With TM, we obtain for monoclinic Ca4BaTe5 in C2/m, #12 ((001) plane strained biaxially by -4.5%, remaining dimensions unchanged) a computed minimum vertical band gap of 1.818 eV. With r2SCAN, we obtain for hexagonal InTi2P in P6_3/mmc, #194 a mean density of states in a window of roughly ±0.2 eV centred on E_F of 0.453 states/eV per atom. Calculations on V4AlC2P in P-6m2 with WC yield a mean density of states in a window of roughly ±0.2 eV centred on E_F of 0.473 states/eV per atom. Calculations on RbLi2InBrCl5 in P1 with LDA yield a computed energy band gap of 3.37 eV. Calculations on tetragonal InSi5 in P4/mmm, #123 with HSE06 yield a computed energy band gap of 0.00 eV. With r2SCAN, we obtain for NaCl-type magnesium selenide (remark: without LO-TO splitting) an ω_max(Γ) of 183 cm⁻¹. Calculations on rhombohedral Zn3BeSe3Te in R3m, #160 with r2SCAN yield an a-axis length of 4.006 Å, a unit-cell parameter c of 39.40 Å, a crystal density of 5.183 g cm⁻³ and an avg. NN distance r_NN of 2.431 Å. With M06-SX, we obtain for zinc-blende GaSb in F-43m (-1% biaxial strain in the (001) plane) a cell volume per atom of 28.2 Å³ per atom. With r2SCAN, we obtain for orthorhombic Sn2CuAuPd4 in Amm2, #38 a λ of 0.439 and an electron mean free path at 300 K of 7.364 nm. Calculations on tetragonal Ni2Co5Mn in I4/mmm, #139 with PBEsol yield a compression modulus of 213 GPa. Calculations on In2Al2PSb3 in P-4m2 with PBEsol+D3(BJ) (remark: doubtful: it includes the strain energy of another functional's geometry) yield a formation energy of -0.03 eV atom⁻¹. With vdW-DF3-opt1, we obtain for tetragonal LaTeF in P4/nmm, #129 a computed energy band gap of 0.74 eV. With HSE06, we obtain for rhombohedral AgLa2C in R-3m, #166 a cell volume per atom of 25.2 Å³ per atom. Calculations on rhombohedral YPrO2 in R-3m, #166 with TM yield a total magnetic moment per atom of 0.51 Bohr magnetons per atom. With r2SCAN, we obtain for trigonal Zr2MoC3 in P3m1, #156 (remark: without LO-TO splitting) an ω_max(Γ) of 687 cm⁻¹. With PET-OMAD-S (machine-learned potential), we obtain for HgTe in P3221 (+2% biaxial strain in the (11-20) plane) (remark: without LO-TO splitting) an ω_max(Γ) of 167 cm⁻¹. Experimentally, HgTe (zinc blende, F-43m) has a highest zone-centre phonon of 116 cm⁻¹ (film, 1.5 K, resonant Raman scattering).